{"formula": "KNaLiP7", "sg": "Pbca", "xc": "Slack's formula on r²SCAN's elastic constants", "lattice thermal conductivity at 300 K from the Slack model [W m⁻¹ K⁻¹]": 0.1}
{"formula": "MgCrP2O7", "sg": "P-1", "xc": "Slack's formula on r²SCAN+U's elastic constants", "lattice thermal conductivity at 300 K from the Slack model [W m⁻¹ K⁻¹]": 5.9}
{"formula": "Ba₂O₉Re₂", "sg": "Pnma", "xc": "Slack's formula on r²SCAN's elastic constants", "lattice thermal conductivity at 300 K from the Slack model [W m⁻¹ K⁻¹]": 0.3}
{"formula": "Ga₂GeMgN₄", "sg": "Pmn2₁", "xc": "Slack's formula on r²SCAN's elastic constants", "lattice thermal conductivity at 300 K from the Slack model [W m⁻¹ K⁻¹]": 15.2}
{"formula": "cristobalite-type BPO4", "sg": "I-4", "xc": "Slack's formula on r²SCAN's elastic constants", "lattice thermal conductivity at 300 K from the Slack model [W m⁻¹ K⁻¹]": 48.9}
{"formula": "ordered In₀.₂₅Ga₀.₇₅N", "sg": "P4̄3m", "experimental value": "In0.25Ga0.75N (alloy, P63mc): thermal conductivity 2.8 W/(m K) (film, 608 nm, 295 K, time-domain thermoreflectance)", "xc": "Slack's formula on r²SCAN's elastic constants", "lattice thermal conductivity at 300 K from the Slack model [W m⁻¹ K⁻¹]": 16.4}
{"formula": "Bi₃I₆Te₂Tl", "sg": "C2", "xc": "Slack's formula on r²SCAN+rVV10's elastic constants", "lattice thermal conductivity at 300 K from the Slack model [W m⁻¹ K⁻¹]": 0.2}
{"formula": "O₇Sn₄", "sg": "P2/m", "xc": "Slack's formula on r²SCAN's elastic constants", "lattice thermal conductivity at 300 K from the Slack model [W m⁻¹ K⁻¹]": 3.3}